Computed values

| Crystal | Symmetry | Case | Functional | Computed smallest direct gap [eV] | experimental value |
|---|---|---|---|---|---|
| ordered Sn₀.₅Ge₀.₅S₂ | P2/m, No. 10 | isolated sheet, 1 layer | PBE0@PBE | 2.607 | - |
| indium aluminum oxide (InAlO₃) | R3m, No. 160 | (112̄0) surface plane, 6.6 Å film | HSEsol | 3.002 | - |
| corundum-type In₂O₃ | - | (0001) surface plane, 9.7 Å film | LDA | 1.528 | bulk In2O3 (cubic, Ia-3): band gap 2.8 eV (direct) |
| CuPt-ordered InAs₀.₅Sb₀.₅ | - | (112̄0) surface plane, 4.5 Å film | HSE06 | 2.149 | InAs0.5Sb0.5 (alloy, zinc blende, F-43m): band gap 0.11 eV (film, 5 K, magneto-infrared transmission) |
| aluminum nitride (AlN) | - | - | PBE0@PBE | 6.172 | band gap 6.2 eV (2H, 300 K) |
| sodium bismuth sulfide (NaBiS₂) | R3̄m, No. 166 | (112̄0) surface plane, 16.3 Å film | rSCAN | 1.927 | NaBiS2 (alloy, Fm-3m): band gap 1.4 eV (nanostructure, optical absorption) |
| beta-TaNO | - | (001) surface plane, 10.1 Å film | PBE | 1.853 | bulk TaNO (P21/c): smallest direct gap 2.67 eV (powder, optical) |
| α-GeS | - | - | HSE06@PBE | 1.807 | smallest direct gap 1.6 eV (single crystal, room-temperature absorption) |
| cesium magnesium chloride (CsMgCl₃) | P6₃/mmc, No. 194 | (101̄0) surface plane, 6.2 Å film | PBEsol | 5.125 | bulk CsMgCl3 (P63/mmc): band gap 8.5 eV |
| PbCdTe2 | R-3m | - | HSE06 | 1.346 | - |
| MoSTe | P6₃mc, No. 186 | - | PBEsol | 1.385 | - |
| gold aluminum telluride (AuAlTe₂) | P3m1, No. 156 | (112̄0) surface plane, 4.4 Å film | r²SCAN | 2.405 | - |